We ran HSE06 on C8H14K2O12 in P21/c, No. 14 and found that its theoretical E_gap is 6.16 eV.

We ran r²SCAN+rVV10 on KZnSbS3 in P21/m, No. 11 and found that its theoretical E_gap is 2.11 eV.

We ran HSE06 on Ce2Ru2Pb in Cmmm, No. 65 and found that its theoretical E_gap is 0.00 eV.

When K3Tl2NpS6 in C2/m, No. 12 is calculated with HSE06, the theoretical E_gap is 0.00 eV.

We ran HSE06 on tellurium disulfide (TeS2) in P-3m1, No. 164 and found that its theoretical E_gap is 0.68 eV.

When RbLiCuF6 in Imma, No. 74 is calculated with HSE06, the theoretical E_gap is 0.51 eV.

We ran HSE06 on TlReCl6 in C2/c, No. 15 and found that its theoretical E_gap is 0.41 eV.

When CH5MnO4P in Pnma, No. 62 is calculated with r²SCAN+rVV10, the theoretical E_gap is 3.36 eV.

We ran r²SCAN+U on Na2Ni3O6 in P-1, No. 2 and found that its theoretical E_gap is 0.00 eV.

We ran r²SCAN on BaIn3Ga in Cmcm, No. 63 and found that its theoretical E_gap is 0.00 eV.

When Mg2CoH4 in Cmcm is calculated with HSE06, the theoretical E_gap is 1.54 eV.

Experimentally, Be3N2 (Ia-3) has a band gap of 3.8 eV (film, ellipsometry). We ran r²SCAN on triberyllium dinitride (Be3N2) in P63/mmc, No. 194 and found that its theoretical E_gap is 4.01 eV.

When SrAuSbSe3 in P21/m, No. 11 is calculated with r²SCAN+rVV10, the theoretical E_gap is 0.00 eV.

We ran r²SCAN on Ba7Rh(BO3)6 in R-3, No. 148 and found that its theoretical E_gap is 0.45 eV.

We ran HSE06 on Yb2CdSb2 in Cmc21, No. 36 and found that its theoretical E_gap is 0.00 eV.

We ran r²SCAN on ordered Na0.75Li0.25F in Cmmm, No. 65 and found that its theoretical E_gap is 7.65 eV.

We ran r²SCAN+rVV10 on La7GaCl12 in R-3, No. 148 and found that its theoretical E_gap is 0.16 eV.

We ran r²SCAN on Sc2CPo in P63/mmc and found that its theoretical E_gap is 0.00 eV.

We ran r²SCAN on Cu3ZnGe in P-1, No. 2 and found that its theoretical E_gap is 0.00 eV.

In the lab, AgF (Fm-3m) shows a band gap of 2.8 eV. When argentous fluoride (AgF) in Pmmn, No. 59 is calculated with HSE06, the theoretical E_gap is 1.02 eV.

When KNa2AcBr6 in R3, No. 146 is calculated with HSE06, the theoretical E_gap is 5.70 eV.

We ran HSE06 on LiBa3SbO6 in R-3c and found that its theoretical E_gap is 4.89 eV.

When Li4Mo5O17 in P-1 is calculated with r²SCAN, the theoretical E_gap is 3.47 eV.

When Ga2Si2O7 in C2/m, No. 12 is calculated with r²SCAN, the theoretical E_gap is 4.56 eV.

We ran r²SCAN+rVV10 on Hg2SnCl2 in R-3m, No. 166 and found that its theoretical E_gap is 1.24 eV.

We ran r²SCAN on Fe5Co3 in Immm and found that its theoretical E_gap is 0.00 eV.

We ran HSE06 on LiLa5Si4ON10 in P1, No. 1 and found that its theoretical E_gap is 3.42 eV.

We ran r²SCAN on Pd2Pt3Zn3 in Immm, No. 71 and found that its theoretical E_gap is 0.00 eV.

When C2H7NO3S in P21/c, No. 14 is calculated with r²SCAN+rVV10, the theoretical E_gap is 6.56 eV.

We ran r²SCAN on MgHf(SO4)3 in R3c, No. 161 and found that its theoretical E_gap is 5.48 eV.

When Rb3Y2PuTe6 in C2/m, No. 12 is calculated with r²SCAN+rVV10, the theoretical E_gap is 0.89 eV.

We ran HSE06 on BaNdMn2O5 in P4/mmm, No. 123 (remark: 4f levels left out) and found that its theoretical E_gap is 0.00 eV.